{"compound": "Sr2ZrPbO6", "space_group": "Pmm2", "method": "GGA-PBE", "volume [Å³/atom]": 15.3}
{"compound": "Mg₂SnGeN₄", "space_group": "Pc", "system": "+2% biaxial strain in the (001) plane", "method": "GGA-PBEsol", "volume [Å³/atom]": 13.1}
{"compound": "ordered ZnCl₁.₅Br₀.₅", "space_group": "P3m1", "method": "PET-OMat-S+D3(BJ) (machine-learned potential)", "volume [Å³/atom]": 22.2}
{"compound": "Li₂BiNbO₆", "space_group": "R3", "method": "GGA-PBE", "volume [Å³/atom]": 11.4}
{"compound": "IrAgCuAl₉", "space_group": "P4mm", "system": "+0.75% biaxial strain in the (001) plane", "method": "GGA-PBE", "volume [Å³/atom]": 15.7}
{"compound": "tungsten carbide", "space_group": "P6₃mc", "method": "DFT-LDA", "volume [Å³/atom]": 11.6, "measured": "WC (P-6m2): volume 10.38 Å³/atom (diffraction)"}
{"compound": "zirconium ditelluride", "space_group": "P6₃/mmc", "method": "PBE+D3(BJ)", "volume [Å³/atom]": 29.5}
{"compound": "R8 silicon", "space_group": "R3̄", "system": "+1% uniaxial strain along [0001]", "method": "Stillinger-Weber (force field)", "volume [Å³/atom]": 18.0, "measured": "unstrained Si (Fd-3m): volume 20.02 Å³/atom (298 K, diffraction)"}
{"compound": "ordered SnS₀.₅Se₁.₅", "space_group": "P3m1", "method": "PBE+D3(BJ)", "volume [Å³/atom]": 24.7}
{"compound": "indium monosulfide", "space_group": "P6̄m2", "system": "-1.5% biaxial strain in the (0001) plane", "method": "PET-MAD-S 1.6+D3(BJ) (machine-learned potential)", "volume [Å³/atom]": 25.7, "measured": "unstrained InS (Pnnm): volume 23.29 Å³/atom (diffraction)"}
{"compound": "Ba₂SnZrO₆", "space_group": "P4/mmm", "method": "SevenNet-l3i5 (machine-learned potential)", "volume [Å³/atom]": 15.0}
{"compound": "IrCu", "space_group": "Pm-3m", "method": "SevenNet-l3i5 (machine-learned potential)", "volume [Å³/atom]": 13.2}
{"compound": "Co₂Ni₃Si₁₀", "space_group": "C2/m", "system": "+1% biaxial strain in the (001) plane", "method": "PET-OMat-S (machine-learned potential)", "volume [Å³/atom]": 13.1}
{"compound": "CoPt₂Ni", "space_group": "P3m1", "method": "PET-OMat-S (machine-learned potential)", "volume [Å³/atom]": 13.6}
{"compound": "W₃ReS₅Se₃", "space_group": "P3m1", "method": "r2SCAN+D3(BJ)-ATM", "volume [Å³/atom]": 19.2}
{"compound": "Pt₁₀In₂CS", "space_group": "Pmmm", "method": "SevenNet-l3i5 (machine-learned potential)", "volume [Å³/atom]": 15.8}
{"compound": "rutile germanium dioxide", "space_group": "P4₂/mnm", "method": "SevenNet-0 (machine-learned potential)", "volume [Å³/atom]": 9.7, "measured": "volume 9.20 Å³/atom (diffraction)"}
{"compound": "Si2N2O", "space_group": "Cmc21", "system": "+3% biaxial strain in the (001) plane", "method": "SevenNet-l3i5+D3(BJ) (machine-learned potential)", "volume [Å³/atom]": 12.5, "measured": "unstrained Si2N2O (Cmc21): volume 11.82 Å³/atom (diffraction)"}
{"compound": "Fe₅NiO₈", "space_group": "R3̄m", "method": "MACE-MPA-0 (machine-learned potential)", "remark": "not the ground state", "volume [Å³/atom]": 11.2}
{"compound": "CuPt-ordered GaP₀.₅As₀.₅", "method": "GFN1-xTB (tight binding)", "volume [Å³/atom]": 23.1}
{"compound": "Y2InPb5", "space_group": "I4/mmm", "method": "r2SCAN+SOC", "volume [Å³/atom]": 27.9}
{"compound": "cadmium germanium nitride", "space_group": "P3m1", "method": "GGA-PBE", "volume [Å³/atom]": 14.0}
{"compound": "Al₂InGaSe₆", "space_group": "R3", "method": "SevenNet-0+D3(BJ) (machine-learned potential)", "volume [Å³/atom]": 21.9}
{"compound": "PtPdTe₄", "space_group": "C2/m", "system": "+0.8% biaxial strain in the (001) plane", "method": "PET-MAD-S 1.6 (machine-learned potential)", "volume [Å³/atom]": 26.1}
{"compound": "Pb₆S₅Se", "space_group": "P2/m", "method": "SevenNet-0 (machine-learned potential)", "volume [Å³/atom]": 27.6}
{"compound": "SnCO4", "space_group": "C2", "method": "DFT-LDA", "volume [Å³/atom]": 16.0}
{"compound": "zirconium tetraiodide", "space_group": "P4̄3m", "system": "+2% biaxial strain in the (001) plane", "method": "DFT-LDA", "volume [Å³/atom]": 42.8}
{"compound": "Na₃CuO₃", "space_group": "P4₂/mnm", "system": "-1.5% biaxial strain in the (110) plane", "method": "SevenNet-0 (machine-learned potential)", "volume [Å³/atom]": 13.4, "measured": "unstrained Na3CuO3 (Cmce): volume 12.85 Å³/atom (diffraction)"}
{"compound": "La₂RuMnO₆", "space_group": "Fm3̄m", "method": "DFT-LDA", "volume [Å³/atom]": 11.3}
{"compound": "TaNbW₂O₈", "space_group": "Cmm2", "system": "-1% biaxial strain in the (010) plane", "method": "GGA-PBEsol", "volume [Å³/atom]": 11.2}
{"compound": "MoSTe", "space_group": "R3m", "system": "at 4 GPa", "method": "PBE+D3(BJ)", "volume [Å³/atom]": 19.0}
{"compound": "ordered InP₀.₂As₀.₈", "space_group": "I4̄", "method": "GFN1-xTB (tight binding)", "volume [Å³/atom]": 27.8}